When a P dopant on a Te site (PTe) (site 1 of 5) in a sheet of BiSb3SeTe5 (20% P doping) is calculated with PBEsol, the cell parameter a is 4.072 angstrom, the lattice constant b is 7.081 angstrom, the z_max − z_min of the atomic positions is 7.596 angstrom, the average distance from the impurity site to the 3 nearest atoms is 2.643 angstrom and the change in the in-plane area per atom is -6.153 %.
When the (11-20) face of rhombohedral RuRh (space group R-3m, No. 166) (8.0 Å thin film) is calculated with PBE (remark: doubtful: it includes the strain energy of another functional's geometry), the γ_surf is 2.7 J m⁻².
When monoclinic Ta2AsP (space group Pc, No. 7) is calculated with PBE, the volume is 17 Å³ per atom.
When a 2D form of alpha-GeS (1 ML) is calculated with HSE06@PBE, the conduction band minimum below the vacuum level is 3.0 eV. In the lab, GeS (Pnma) shows an electron affinity of 4.11 eV (photoemission ionisation energy minus band gap).
We ran PBE on rhombohedral Hf4N3 (space group R3m, No. 160) and found that its cell parameter a is 3.192 angstrom and its c is 31.72 angstrom.
We ran r2SCAN on hexagonal YFeNi3Pt (space group P-6m2, No. 187) and found that its DOS near E_F (about ±0.4 eV) is 0.794 states/eV per atom, its degree of spin polarisation around E_F is -54.82 % and its largest on-site spin moment is 3.018 μ_B.
When the (100) surface of Zn5S2Se3 (space group I-4m2) (6.0 Å film) is calculated with PBE, the γ_surf is 0.4 J m⁻².
When a 2D form of C is calculated with PBEsol, the workfunction is 4.3 eV.
When wurtzite InP (space group P63mc) is calculated with HSE03, the calculated bandgap is 1.2 eV. In experiments on InP (P63mc), the band gap is 1.42 eV (nanostructure, 300 K, photoluminescence).
When the (11-20) face of hexagonal NbSiC2 (space group P6_3mc, No. 186) (4.8 Å thin film) is calculated with PBE (remark: doubtful: it includes the strain energy of another functional's geometry), the γ_surf is 1.7 J m⁻².
When rhombohedral Hf3Ti2N5 (space group R-3m, No. 166) is calculated with PBE, the cell parameter a is 3.152 angstrom and the c is 38.17 angstrom.
We ran PBE on orthorhombic MnVP2 (space group Pmn2_1, No. 31) and found that its DOS near E_F (about ±0.2 eV) is 0.732 states/eV per atom.
We ran LDA on the neutral Mg vacancy (VMg) in rock salt MgO (supercell size: 32 atoms) (remark: doubtful: the moment doesn't fit the electron count, so bands are partly filled on this k-mesh) and found that its net spin magnetisation per cell is 1.071 μ_B and its largest on-site spin moment is 0.111 μ_B.
We ran PBEsol on the (1 1 0) face of monoclinic Ge7Si (space group C2/m, No. 12) (H-capped slab of thickness 13.0 Å) and found that its slab thickness between the outermost non-H nuclei is 10.48 angstrom and its d_min (non-H atoms only) is 2.389 angstrom.
We ran PBEsol on the (10-10) face of trigonal Li2HfF6 (space group P-31m, No. 162) (4.3 Å thin film) and found that its γ_surf is 0.3 J m⁻².
When Bi substituting for Sn in HfSnO4 (space group Cmmm) (under +3% of biaxial strain in the (001) plane ({001} on the underlying tetragonal axes), 1 in 4) is calculated with PBEsol, the calculated max. energy gap near E_F is 1.493 eV and the calculated HOMO-LUMO energy gap ΔE_HL is 0.000 eV.